DFT results

Task: estimate the GW (G₀W₀@r2SCAN) result for YTa3O9 (space group P21/m).
Answer: computed band gap 5.2 eV

Task: estimate the HSE06 with spin-orbit coupling result for Ga15SbN16 (space group P3m1, no. 156).
Answer: computed band gap 1.7 eV

Q: What does r2SCAN give for ScAu2Al (space group Fm-3m)?
A: The computed band gap is 0.0 eV.
As measured, it has a band gap of 0 eV (a metal, no gap).

Task: estimate the GW (G₀W₀@r2SCAN) result for CdZn3Se4 (space group P-43m).
Answer: computed band gap 2.4 eV
Experimentally, CdZn3Se4 (alloy, F-43m) has a band gap of 2.46 eV (film, 15 K, photoluminescence).

Q: What does HSE06 give for Na7Lu8AuS16 (space group C2/m, no. 12) (no spin)?
A: The computed band gap is 2.8 eV.

Task: estimate the HSE06 result for SrGaSiH (space group P3m1, no. 156).
Answer: computed band gap 0.9 eV

Q: What does r2SCAN+rVV10 give for W2B (space group I4/mcm, no. 140)?
A: The computed band gap is 0.0 eV.
Experimentally, W2B (I4/mcm) has a band gap of 0 eV (a metal, no gap).